According to vdW-DF-cx, orthorhombic SrCaCd2 (Amm2) has a mean density of states in a window of roughly ±0.2 eV centred on E_F of 0.905 states/eV per atom and a mean Fermi velocity ⟨v_F⟩ of 4.048 10⁵ m/s. According to PET-MAD-S 1.6+D3(BJ) (machine-learned potential), ScIn3GaN5 (R3m) (-2.25% biaxial strain in the (0001) plane, other dimensions held) (remark: without LO-TO splitting) has an ω_max(Γ) of 721 cm⁻¹. According to HSE06, orthorhombic InGa3SbAs3 (Amm2) has a mean atomic volume of 25.7 A^3/atom. According to HSE06, tetragonal SrCaZnN2 (I4mm) has a lattice parameter along the a axis of 3.728 Å, a c lattice constant of 12.70 Å, a D_calc of 4.160 g/cm^3, an average nearest-neighbor distance of 2.079 Å and a mean separation ⟨d⟩ between calcium and its 5 closest neighbors of 2.605 Å. According to LDA, tetragonal V4PdSi5 (P4/mmm) (remark: doubtful: it includes the strain energy of another functional's geometry) has a heat of formation of -0.28 eV/atom. At the LDA level, SrAl2S4 (I422) (remark: doubtful) shows a harmonic mean of the directional hole effective masses of 1.278 m0. At the mBJ level, MnGa2S3O (P1) shows a net magnetic moment μ of 0.71 Bohr magnetons per atom. At the SevenNet-0 (machine-learned potential) level, monoclinic In2GaN3 (Pm) shows a B_0 of 127 GPa. According to PBEsol, monoclinic Sc2S3 (C2/m) has a mean atomic volume of 20.5 A^3/atom. According to optB86b-vdW, MgWPd6 (P4/mmm) has a mean density of states in a window of roughly ±0.2 eV centred on E_F of 0.390 states/eV per atom. According to AM05, RuRh3Ga4 (P4/mmm) has a heat of formation of -0.65 eV/atom. According to HSE06, monoclinic In2GaAlSe4 (C2) has a calculated smallest valence-to-conduction band gap at the same k-point of 2.277 eV. According to r2SCAN+rVV10, cubic Ti2WPt (Fm-3m) (constrained to the Ti2WCu lattice) (remark: doubtful) has a mean Fermi velocity ⟨v_F⟩ of 3.632 10⁵ m/s. According to r2SCAN, tetragonal HfZnGa2 (P4/mmm) has a mean density of states in a window of roughly ±0.2 eV centred on E_F of 0.256 states/eV per atom, a mean Fermi velocity ⟨v_F⟩ of 8.757 10⁵ m/s, a Drude ħω_p (rms average over x, y and z) of 6.321 eV, a basal-plane Drude plasma energy ħω_p of 6.225 eV, a c-axis Drude plasma frequency of 6.507 eV and an orientation-averaged ρλ product of 13.20 10⁻¹⁶ Ω m². According to MS1, LiAgSe (Pmn21) has a mean atomic volume of 19.9 A^3/atom. At the HSE06 level, tetragonal Si7C (P-4m2) (at 5 GPa) shows a mean atomic volume of 16.6 A^3/atom. At the r2SCAN level, triclinic Lu5ScWO12 (P1) (constrained to the YLu5WO12 lattice) shows a calculated smallest valence-to-conduction band gap at the same k-point of 3.305 eV. According to PET-OMAD-S (machine-learned potential), Cs2KIrBr6 (Fm-3m) has an aggregate compressional wave velocity V_P of 2.464 km/s, a transverse elastic wave velocity in the polycrystal of 1.285 km/s and a Debye temperature from elastic constants of 132.1 K. At the AM05 level, monoclinic Ag2Al2STeSe2 (C2) ((001) plane strained biaxially by -0.5%) shows a calculated smallest valence-to-conduction band gap at the same k-point of 1.493 eV. At the PBEsol level, trigonal CoIr5Ni3 (P31m) shows a mean density of states in a window of roughly ±0.4 eV centred on E_F of 1.397 states/eV per atom, a near-E_F spin polarization of -9.94 %, a G_VRH of 168.1 GPa, an aggregate Young's modulus Y (VRH) of 425.9 GPa, a highest Gamma-point phonon wavenumber of the calculated cell of 267.6 cm⁻¹ and a maximum site-projected spin moment of 0.780 μ_B. According to PBEsol, Hf2CSn MAX phase (P63/mmc) (remark: without LO-TO splitting) has an ω_max(Γ) of 598 cm⁻¹. According to optB88-vdW, MnP-type NiSi (Pnma) (remark: doubtful: it includes the strain energy of another functional's geometry) has a heat of formation of -0.42 eV/atom. Experiment gives it a formation enthalpy of -86.3 kJ/mol. At the HSE06 level, orthorhombic La2NiGa (Amm2) (remark: doubtful: it includes the strain energy of another functional's geometry) shows a heat of formation of -0.44 eV/atom. At the MACE-MPA-0 (machine-learned potential) level, monoclinic TiHfTaGe6 (P2) (at 1.5 GPa) shows a mean atomic volume of 16.4 A^3/atom. According to r2SCAN, tetragonal CaRhAlSi2 (I-4m2) has a lowest ω_opt(Γ) (< 0 if imaginary) of 137.7 cm⁻¹. At the LDA level, cubic NiAlSb (F-43m) shows a mean atomic volume of 16.6 A^3/atom. According to PET-MAD-S 1.6 (machine-learned potential), tetragonal YZrNb2Ge2 (P4mm) has a mean atomic volume of 20.1 A^3/atom. According to PET-OMat-S (machine-learned potential), tetragonal CrAu4 (I4/m) (remark: not the ground state) has a heat of formation of 0.00 eV/atom. According to r2SCAN, rhombohedral Al4P3As (R3m) (at 6 GPa) has a ΔV/V of -5.898 %. According to r2SCAN+rVV10, orthorhombic Ba2Mn2FeCoP4 (C222) (remark: doubtful: the cells may be in different spin or electronic states, so their differences needn't come from the stated change) has a mean density of states in a window of roughly ±0.4 eV centred on E_F of 0.760 states/eV per atom and an enthalpy of mixing ΔH_mix from the I-4m2 end members BaMnCoP2 and BaMnFeP2 of 34.33 meV/atom. According to PBEsol+D3(BJ), monoclinic In3AlSb2Te6 (C2/m) (remark: doubtful: it includes the strain energy of another functional's geometry) has a heat of formation of -0.17 eV/atom. At the HSE06+D3(BJ) level, orthorhombic VOBr (Pmmn) shows a calculated bandgap energy of 2.41 eV.